First-principles data

Crystal; Space group; Case; Method; Result; measured
C3O3N3Cl3; No. 63; -; r²SCAN+D4; "lattice energy 100.8 kJ/mol; lattice energy without the dispersion term 57.7 kJ/mol"; -
Cs2KNiF6; I4/mmm; element: Ni; r²SCAN+U+V (U and V by linear response); largest moment of an atom by r2SCAN+U+V 0.92 μB; -
Cs4Rb3Fe2F11; I4mm; -; r²SCAN+U; net moment 0.00 μB per atom; -
LiAu3Pb3Bi; No. 186; -; r2SCAN; energy of formation -0.16 eV per atom; -
YWN3; No. 40; -; r²SCAN, on the structure from r²SCAN, of the electrons alone, at long wavelengths; "refractive index in r2SCAN 2.993; birefringence in r2SCAN 0.390"; -
BaAuSb; No. 194; -; r2SCAN; volume 31.3 Å³ per atom; volume 30.26 Å³/atom (293 K, diffraction)
RbIO3; R3m; -; r2SCAN; "shear modulus 17 GPa; Young's modulus 41 GPa"; -
VNi3Sb4; P63/mmc; -; r2SCAN; net moment 0.00 μB per atom; -
(111) NbOsIr2 surface; No. 123; -; r2SCAN; work function 5.05 eV; -
CaNi2Si; No. 194; -; r2SCAN; "density 4.61 g/cm³; cohesive energy 4.56 eV/atom; states at Fermi level 0.54 per eV per atom"; -
Li5CuN2; No. 71; -; HSE06; theoretical least direct gap 1.99 eV; -
Na3UCl7; No. 186; -; r²SCAN+rVV10; energy of formation -2.12 eV per atom; -